At the r2SCAN+U level, O13 Ti7 in P-1 shows a K0 of 196 GPa.

At the a fit to the RPA's screening (on r2SCAN's bands) level, Ga3AsS3 in Cm shows an inverse screening radius of 1.24 Å⁻¹.

According to Boltzmann equation in r2SCAN, Cs1 O3 Sb1 Sr1 in P213 (temperature: 300) has an avg. lattice thermal conductivity (LTC) at room temperature with the r2SCAN meta-GGA of 0.50 W m⁻¹ K⁻¹, a lowest directional κL at room temperature (r2SCAN, phonon BTE) of 0.50 W m⁻¹ K⁻¹, a max/min LTC anisotropy at room temperature (DFT-r2SCAN + BTE) of 1.00, a mean relative phonon linewidth at room temperature (BTE, r2SCAN) of 6.85 % and a fraction of the phonon thermal conductivity carried by interband tunneling at room temperature (r2SCAN BTE) of 41.17 %.

According to vdW-DF-cx, Mo1 Te2 in P21/m has an E_f of -0.25 eV/atom. Measurements on it find a formation enthalpy of -84 kJ/mol (powder, 298.15 K, quoted from O'Hare and Hope).

At the r²SCAN level, the As4 Br2 Cl4 F7 K3 O1 (011) surface in P1 shows a surface formation energy of 0.13 J/m2.

According to r2SCAN+rVV10, As1 Bi1 Rh2 Te2 in P21 has a shear modulus of 70 GPa and a tensile modulus of 176 GPa.

At the r²SCAN level, the (01-11) surface of Pt5Al2O4 in P-3m1 shows a surface formation energy of 1.57 J/m2.

At the r²SCAN level, Ag2 Ba1 Ge1 S4 in I222 shows a net spin moment of 0.00 μ_B/atom.

According to r²SCAN, Ga12 La12 O48 Sb1 Sc7 in R-3 has a net spin moment of 0.00 μ_B/atom.

According to r²SCAN, N4 Si2 W1 in R3m has a shear modulus of 72 GPa and a tensile modulus of 176 GPa.

According to r²SCAN, In2AsSe in P4/mmm has a K0 of 67 GPa.

According to r2SCAN+rVV10, ZnAlNOF6 in Imma has an E_f of -2.46 eV/atom.

At the r²SCAN level, Mn1 Ni2 Pt1 in P4/mmm shows a shear modulus of 99 GPa and a tensile modulus of 255 GPa.

According to r²SCAN, the (001) surface of Sc3SiS2 in Immm has a surface formation energy of 0.75 J/m2.

According to r²SCAN, the Ge3 In3 Li2 (100) surface in Imm2 has an electron work function of 4.41 eV.

At the r2SCAN+rVV10 level, In2 Se4 Te1 in I4/m shows an E_f of -0.49 eV/atom.

According to HSE06, Cu3 Sb4 Sc3 in I-43d has a calculated bandgap energy of 0.56 eV.

According to r²SCAN, La1 Mg1 Pt1 in P-62m has a calculated bandgap energy of 0.00 eV.

At the r²SCAN level, Cs1 O6 Te2 in R-3m shows an atomic volume of 15.7 Å3/atom. Experiment gives Cs1 O6 Te2 (R-3m) a volume of 15.51 Å³/atom (110 K, diffraction).

At the r2SCAN+D4 level, Au4 H1 Pt1 in R-3m shows a density of 18.13 g/cc and a density of states at the Fermi level of 0.27 per eV per atom.

According to r²SCAN, NbP2 in Cmc21 has a density of 5.28 g/cc, an E_compound − E_competing phases of 62 meV per atom, an E_coh per atom of 5.11 eV/atom and a density of states at the Fermi level of 0.57 per eV per atom. In the lab, NbP2 (C2/m) shows a density of 5.392 g/cm³ (X-ray).

According to Boltzmann equation in r2SCAN, Cr1 Lu2 O8 Th1 in P-42m (temperature: 300) has an average κL at room temperature (BTE, r2SCAN) of 5.26 W m⁻¹ K⁻¹, a smallest principal value of the lattice thermal conductivity tensor at room temperature calculated with the r²SCAN functional of 2.56 W m⁻¹ K⁻¹, a κL,max/κL,min (r2SCAN, 300 K) of 2.6, a r2SCAN average phonon linewidth-to-frequency ratio at room temperature of 2.7 % and a fraction of the phonon thermal conductivity carried by interband tunneling at room temperature (r2SCAN BTE) of 7.21 %.

According to r²SCAN, the Si10 Ta2 W3 (401) surface in C2/m has a surface formation energy of 2.37 J/m2.

According to r²SCAN, the Fe3 Gd2 Ni7 (130) surface in Cmmm has a surface formation energy of 1.99 J/m2.